Calculated properties

PBEsol run on Be3Zn2SeTe4 [R3m, rhombohedral], -2.25% axial strain along [11-20] at fixed cross-section finished: lowest zone-center optical phonon frequency (negative if imaginary) = 36.56 1/cm
r2SCAN run on VSb2 [I4/mcm, tetragonal], -2% isotropic strain within the (110) plane finished: density of electronic states g(E) within roughly 0.2 eV on either side of the Fermi level = 0.680 states/eV per atom, strain energy per atom = 12.18 meV/atom, average in-plane normal stress (+ tensile, − compressive) = -5.125 GPa
evGW0@PBEsol run on GeSi5 [Imm2] finished: calculated Eg = 1.01 eV
PBEsol run on Cs2SrCdBi2 [P-4m2, tetragonal] finished: elastic tensor component C33 = 24.32 GPa, elastic tensor component C44 = 5.44 GPa, Poisson's ratio νH in the Hill approximation = 0.285, isotropic aggregate VP = 2.197 km/s, S-wave velocity of the polycrystalline material = 1.204 km/s, Debye temperature from elastic constants = 115.2 K
MEAM (force field) run on NiCu2 [P-3m1, trigonal], uniaxially strained by +2.25% along [11-20] (remark: without LO-TO splitting) finished: top zone-centre optical mode = 240 1/cm
PBEsol run on tetragonal YNbO4, +2.4% isotropic strain within the (001) plane finished: strain energy per atom = 13.80 meV/atom, average in-plane normal stress (+ tensile, − compressive) = 7.195 GPa
PBEsol run on GdYIr3Ga [R3m] finished: enthalpy of formation = -0.81 eV atom⁻¹
PBEsol run on Sc2Se3 [R-3c, rhombohedral] finished: K0 = 71 GPa
r2SCAN run on In5Ga2Sb3As4 [R3m, rhombohedral] finished: lattice parameter a = 4.372 angstrom, unit-cell edge length c = 75.15 angstrom, volumetric mass density = 5.519 g/cm³, average nearest-neighbor distance = 2.634 angstrom, minimum first-shell coordination distance d_min of In = 2.635 angstrom, maximum distance from In to its first-shell neighbors = 2.828 angstrom
rigid-ion Morse (force field) run on anatase-type ZrO2 [I4_1/amd, tetragonal], -1.2% isotropic strain within the (110) plane finished: cell volume per atom = 14.1 Å^3/atom [experiment: unstrained ZrO2 (P21/c): volume 11.72 Å³/atom (diffraction)]
r2SCAN run on ordered Ba0.25Sr0.75C2 [C2, monoclinic] finished: effective mass of electrons = 0.54 m0
MVS run on BaGa2O4 [P6_322, hexagonal], cell parameters taken from BaAl2O4 finished: calculated Eg (direct) = 3.992 eV
PBEsol run on ordered Cs0.25Rb0.5K0.25H [P4/mmm, tetragonal], -4.5% isotropic strain within the (001) plane (remark: without LO-TO splitting) finished: top zone-centre optical mode = 755 1/cm
HSE06 run on Sr3NF3 [P21/m], on the lattice of Ba3NF3 finished: calculated Eg = 2.39 eV
HSE06 run on MgLa2Y [P4mm, tetragonal], +1.6% biaxial strain in (001), no Poisson relaxation finished: density of electronic states g(E) within roughly 0.2 eV on either side of the Fermi level = 1.037 states/eV per atom, mean magnitude of the group velocity on the Fermi surface = 2.969 10⁵ m/s, strain energy per atom = 3.658 meV/atom, average in-plane normal stress (+ tensile, − compressive) = 1.076 GPa
PBEsol+SOC run on antiperovskite Mn4N [Pm-3m], at 3 GPa finished: net magnetic moment μ = 2.25 μB per atom [experiment: Mn4N (Pm-3m) at ambient pressure: saturation moment per atom 0.2 μB (0 K)]